Calculated properties

CuLaOS (space group P4/nmm)
functional: HSE06
density: 6.121 g/cm³
mean distance to the nearest neighbour: 2.388 Å
lattice constant a: 3.984 Å
lattice constant c: 8.562 Å
mean distance from the S site to its 4 nearest neighbours: 2.424 Å
measured: density 6.14 g/cm³ (measured density), a = 3.996, c = 8.517 Å (diffraction)

NaFeO6Cl (space group P312)
functional: MACE-MPA-0 (machine-learned potential)
remark: doubtful: it relaxed to a cell whose proportions differ from the given one's by over 8%
lowest optical phonon at the zone centre (negative if imaginary): 82.50 cm⁻¹